Simulation summary

When InGa2Al2As5 in #119 (+3% [110] uniaxial strain, lateral dimensions fixed) is calculated with GFN1-xTB (tight binding), the strain-induced change in total energy is 5.624 meV/atom and the uniaxial stress (tension positive) is 2.532 GPa.
We ran r2SCAN+D3(BJ)-ATM on Zr3W in Immm (on the lattice of Ta3W) and found that its D(E) averaged from about 0.2 eV below to about 0.2 eV above E_F is 1.143 states/eV per atom and its average Fermi velocity is 4.303 10⁵ m/s.
We ran PET-OMat-S (machine-learned potential) on Cd2AuAg6Zn3 in C2/m and found that its G_Hill is 16.31 GPa, its E_VRH is 45.78 GPa, its highest phonon frequency at q = 0 for the cell used in the calculation is 162.4 cm^-1, its energy relative to the composition-weighted average of AuAg2Zn and CdAg2Zn in their P4/mmm forms is 2.406 meV/atom, its Poisson's ratio (Hill) is 0.403 and its polycrystalline longitudinal sound velocity is 3.188 km/s.
When Cs2AgF5 in P4/mmm is calculated with r2SCAN+D3(BJ), the computed band gap is 0.0 eV.
We ran PBEsol on RbCsPdC2 in P3m1 and found that its elastic tensor component C33 is 236.2 GPa, its elastic tensor component C44 is 4.37 GPa and its Poisson's ratio (Hill) is 0.325.
We ran r2SCAN on MgB2C2 in #58 (under +3.6% shear between [010] and [001]) and found that its strain-induced change in total energy is 2.484 meV/atom and its shear component of the stress tensor is 2.401 GPa.
We ran PET-OMAD-S (machine-learned potential) on SrCaMgBiSb in #36 and found that its volume per atom is 31 Å³ per atom.
Experiment gives MgV2O4 (Fd-3m) an ordered moment of 0.47 μB (for V, the component along c, at a low temperature, by neutron diffraction, on a single crystal). We ran HSE06 on spinel MgV2O4 in #227 (+1.6% [001] uniaxial strain, lateral dimensions fixed) (remark: not the ground state) and found that its largest atomic spin magnetic moment is 1.867 Bohr magnetons.